| crystal | space group | observed | theory | result |
|---|---|---|---|---|
| Rb$_3$Nb$_2$AsSe$_{11}$ | Cc, No. 9 | - | AM05 | lattice parameter a 15.110 Å; lattice parameter b 13.801 Å; c-axis lattice parameter 10.055 Å; lattice parameter β 97.18 ° |
| colquiriite-type LiSrAlF$_6$ | - | a = 5.084, c = 10.21 Å (LiCaAlF6 type) | AM05 | lattice parameter a 5.122 Å; c-axis lattice parameter 10.266 Å |
| Ba$_2$GdInTe$_5$ | Cmc2$_1$, No. 36 | a = 4.501 Å (153 K, X-ray diffraction, on the paper's own axes) | r²SCAN0 | lattice parameter a 4.569 Å; lattice parameter b 20.525 Å; c-axis lattice parameter 14.281 Å |
| CdCl2-type CoCl$_2$ | - | a = 3.544 Å (CdCl2 type) | r2SCAN | lattice parameter a 3.549 Å; c-axis lattice parameter 17.994 Å |
| double perovskite Ca$_3$WO$_6$ | - | a = 5.546, b = 5.809 Å (powder X-ray diffraction, on the paper's own axes) | r²SCAN0 | lattice parameter a 5.509 Å; lattice parameter b 5.786 Å; c-axis lattice parameter 9.657 Å; lattice parameter β 124.50 ° |
| beta-PbO$_2$ | - | a = 4.946, c = 3.379 Å (rutile) | RPBE | lattice parameter a 5.159 Å; c-axis lattice parameter 3.450 Å |
| Cr$_3$Si | Pm$\bar{3}$n, No. 223 | a = 4.56 Å (cubic) | r²SCAN+D4 | lattice parameter a 4.488 Å |
| enargite-type Cu$_3$PS$_4$ | - | a = 7.282, b = 6.339, c = 6.075 Å (diffraction, on the paper's own axes) | r²SCAN+D3 | lattice parameter a 7.168 Å; lattice parameter b 6.251 Å; c-axis lattice parameter 6.006 Å |